Calculated properties

When Al5PSb4 (space group I-4) (+1.2% biaxial strain in the (001) plane) is calculated with PET-OMAD-S (machine-learned potential), the mean lattice thermal conductivity at 300 K is 22.18 W/(m K), the lattice thermal conductivity across the c axis at 300 K is 23.02 W/(m K), the lattice thermal conductivity along the c axis at 300 K is 20.48 W/(m K) and the mean lattice thermal conductivity at 300 K with a single isotope of each element is 22.47 W/(m K).
When β-Si3N4 (space group P63/m) (at 3 GPa) is calculated with PET-MAD-S 1.6 (machine-learned potential), the mean lattice thermal conductivity at 300 K is 161.3 W/(m K), the lattice thermal conductivity across the c axis at 300 K is 105.2 W/(m K), the lattice thermal conductivity along the c axis at 300 K is 273.6 W/(m K) and the mean lattice thermal conductivity at 300 K with a single isotope of each element is 169.0 W/(m K). In the lab, Si3N4 (P63/m) at ambient pressure shows a thermal conductivity of 20 W/(m K) (ceramic, 298 K, hot-pressed 1900 °C, 4 wt% Y2O3 additive) and a thermal conductivity of 69 W/(m K) (in the basal plane, 300 K). In the lab, Si3N4 (β, P63/m) at ambient pressure shows a thermal conductivity of 180 W/(m K) (along c, individual grain in sintered ceramic, thermoreflectance microscopy).